[r2SCAN+D3] Fe7C3 (Pnma): E_f = 0.17 eV per atom
[vdW-DF2] Y₃Sc₂Al₃O₁₂ (yttrium scandium aluminum garnet) (Ia3̄d): E_f = -3.80 eV per atom
[HSE06] CsGeI₃ (cesium germanium iodide) (R3m): E_f = -0.91 eV per atom
[rVV10] Cd₄P₂I₃ (Pbca): E_f = -0.34 eV per atom
[BEEF-vdW] vysotskite (PdS) (P42/m): E_f = -0.34 eV per atom [experimental value: formation enthalpy -0.389 eV/atom]
[revTPSS] Ti2InC (P63/mmc): E_f = -0.78 eV per atom
[PBE+U] LiNiPO₄ (lithium nickel phosphate) (Pnma): E_f = -2.27 eV per atom
[optB88-vdW] baddeleyite-type hafnium oxide: E_f = -3.80 eV per atom [experimental value: formation enthalpy -1144.7 kJ/mol (monoclinic, 298 K)]
[AM05] KSbSe2 (P-1): E_f = -0.68 eV per atom
[rVV10] double perovskite barium nickel tungstate: E_f = -2.54 eV per atom
[BEEF-vdW, with its ensemble's spread] Mg2Pb (Fm-3m): E_f = 0.00 eV per atom [experimental value: formation enthalpy -52.72 kJ/mol]
[GGA-PBEsol] Cr₂K₃P₃S₁₂ (P2₁/c): E_f = -0.72 eV per atom
[rev-vdW-DF2] α-calcium silicon nitride: E_f = -1.38 eV per atom
[r2SCANh] Mn5Si3-type Zr₅Si₃ (P6₃/mcm): E_f = -0.90 eV per atom [experimental value: formation enthalpy -613 kJ/mol]
[MS2] δ-niobium nitride: E_f = -1.05 eV per atom [experimental value: NbN (hexagonal): formation enthalpy -56.8 kcal/mol]
[SCAN] α-bismuth triborate (C2): E_f = -2.27 eV per atom
[rVV10] Mn₃Sm₂Sb₄S₁₂ (C2/m): E_f = -0.83 eV per atom
[HSEsol] Ba3Zr2S7 (P42/mnm): E_f = -2.13 eV per atom
[rev-vdW-DF2] ZrSiO₄ (zirconium silicate) (I4₁/amd): E_f = -3.30 eV per atom [experimental value: formation enthalpy -2033.4 kJ/mol (zircon)]
[rev-vdW-DF2] Ni3B (Pnma): E_f = -0.26 eV per atom [experimental value: formation enthalpy -88.9 kJ/mol (orthorhombic, 298 K)]
[r2SCAN+D3] Cs₂CO₃ (cesium carbonate) (P2₁/c): E_f = -1.92 eV per atom [experimental value: formation enthalpy -271.88 kcal/mol (298 K)]
[PET-OMat (a learned potential that was trained on PBE), at its own relaxed structure and not DFT's] alpha-MnAs (P63/mmc): E_f = -0.21 eV per atom [experimental value: formation enthalpy -56.9 kJ/mol (298.15 K)]
[r2SCAN+rVV10] CeTe₃ (cerium tritelluride) (Cmcm): E_f = -1.18 eV per atom
[revPBE+D3] chalcopyrite cadmium silicon arsenide: E_f = -0.04 eV per atom [experimental value: formation enthalpy -74.5 kJ/mol]
[revPBE] C40 tantalum disilicide (P6₄22): E_f = -0.46 eV per atom [experimental value: formation enthalpy -27.9 kcal/mol (298 K)]
[BLYP] orthorhombic aluminum tungstate: E_f = -2.65 eV per atom
[HSE06+D3] zincochromite (zinc chromite): E_f = -2.23 eV per atom [experimental value: formation enthalpy -1539 kJ/mol (third-law analysis of published high-temperature equilibria)]
[HSE06] K2PdSe10 (Pbam): E_f = -0.46 eV per atom
[r2SCAN-L] tetragonal Nb₅Ge₃: E_f = -0.48 eV per atom
[GGA-PBE] orthoferrite SmFeO₃: E_f = -2.38 eV per atom [experimental value: formation enthalpy -1355 kJ/mol (298.15 K, solid-state electrochemical cells and DSC)]
[GGA-PBEsol] Ag₂Sc (I4/mmm): E_f = -0.34 eV per atom
[vdW-DF3-opt2] SnTiRh₂ (I4/mmm): E_f = -0.73 eV per atom